formula, symmetry, system, measured, theory, result
GaScInN3, Imm2, -, -, DFT (PBEsol), softest optical mode frequency at q = 0 (negative if unstable) -96.89 cm^-1; average electronic part of the relative permittivity 9.468; orientationally averaged refractive index in the long-wavelength limit 3.077
KMgAsCl6, P312, -, -, r2SCAN meta-GGA, E_form -1.6 eV atom⁻¹
ordered Rb0.5Li0.5Br, Immm, under 6 GPa, Rb0.5Li0.5Br (Cmcm) at ambient pressure: volume 31.56 Å³/atom (diffraction), r2SCAN+D3(BJ)-ATM, V/N 25 Å³ per atom
Cu2ZnGeTe4, I-42m, -, "a = 5.954 Å (reported as stannite, Cu/Zn disorder likely, X-ray diffraction), density 6.067 g/cm³ (stannite, 300 K, X-ray)", r2SCAN meta-GGA, lattice parameter a 6.027 angstrom; cell parameter along the c axis 11.98 angstrom; D_calc 5.918 g/cc; nearest-neighbor distance averaged over all atoms 2.580 angstrom
In2SnI4, C2/m, -, -, MS-B86bl, E_form -0.4 eV atom⁻¹
1T-titanium diselenide, -, -, "band gap 0.08 eV (1T, normal state (1x1x1), 300 K, ARPES)", HSE06 hybrid DFT, calculated E_gap 0.0 eV
AlSb, P42/mnm, -, "AlSb (zincblende, F-43m): formation enthalpy -50.2 kJ/mol, or -0.26 eV/atom (300 K)", AM05, E_form 0.0 eV atom⁻¹
zinc-blende ZnSe, F-43m, +1.5% uniaxial strain along [110], -, CHGNet 0.3.0 (machine-learned potential), ΔE vs. the undeformed cell 0.682 meV/atom; σ_uniaxial (tensile > 0) 0.541 GPa
KBaSF, P4/nmm, -, -, PET-MAD-S 1.6 (machine-learned potential), incompressibility 35 GPa
B-type scandia, -, "ε = +1.5% along [001], all other strain components zero", "unstrained Sc2O3 (bixbyite, Ia-3): band gap 6.3 eV", DFT (PBEsol), calculated E_gap 3.5 eV
AlB4N4P, R3m, -, -, HSE06 hybrid DFT, softest optical mode frequency at q = 0 (negative if unstable) 170.6 cm^-1
Ba2HfZrSi2O10, P-1, -, -, DFT (PBEsol), E_form -3.2 eV atom⁻¹